D019 Fe3Sn (P63/mmc) by DFT-LDA -> total magnetic moment per atom 1.7 μB per atom [experimental value: net moment = 1.7 μB/atom (at 2 K, by SQUID magnetometry, on a single crystal)]
TaRu3AlZn (I4/mmm) by GGA-PBEsol (remark: doubtful) -> mixing enthalpy with respect to P4/mmm TaRu<sub>3</sub>Al<sub>2</sub> and P4/mmm TaRu<sub>3</sub>Zn<sub>2</sub> 10.24 meV per atom
Al<sub>5</sub>Co<sub>4</sub>Ta (#123) by GGA-PBEsol -> lowest zone-center optical phonon frequency (negative if imaginary) 83.63 cm^-1, basal-plane ρ<sub>e</sub>-ph at 300 K 10.48 μΩ-cm, ρ<sub>ph</sub>(300 K) along c 12.96 μΩ-cm, electron-phonon coupling constant λ 0.106, 300 K electron mean free path 23.91 nm
ZrHfCa<sub>2</sub>SbP<sub>3</sub> (#6), at 2 GPa by HSE06 hybrid DFT -> volume 22 A^3/atom
AlCu<sub>2</sub>Ta (#65) by HSE06 hybrid DFT -> computed bandgap energy 0.0 eV
LaCaCsI<sub>6</sub> (#149) by r2SCAN+SOC -> heat of formation -1.9 eV atom⁻¹
Fe2PtPd (P4/mmm) by SevenNet-l3i5 (machine-learned potential) -> volume 14 A^3/atom
AuNb<sub>2</sub>Ta<sub>3</sub> (#123) by r2SCAN meta-GGA -> length of lattice vector a 3.354 Å, unit cell dimension c 9.535 Å, ρ<sub>calc</sub> 14.33 g/cc, mean nearest-neighbour (NN) spacing 2.832 Å
AlPd<sub>5</sub>Hf (#123) by SevenNet-0 (machine-learned potential) -> G<sub>H</sub> 41.90 GPa, VRH Young's modulus 115.6 GPa, second-order elastic constant C<sub>11</sub> 200.1 GPa, second-order elastic constant C<sub>12</sub> 140.8 GPa, second-order elastic constant C<sub>13</sub> 142.2 GPa, second-order elastic constant C<sub>33</sub> 194.8 GPa
GaInCu<sub>2</sub>Te<sub>2</sub>Se<sub>2</sub> (#1) by HSE06 hybrid DFT -> computed E<sub>g</sub>^dir 1.110 eV
LiCs<sub>2</sub>OCl (#123) by GGA-PBEsol -> heat of formation -1.6 eV atom⁻¹
TaHfSe<sub>2</sub>Te<sub>2</sub> (#10) by DFT-LDA -> heat of formation -0.8 eV atom⁻¹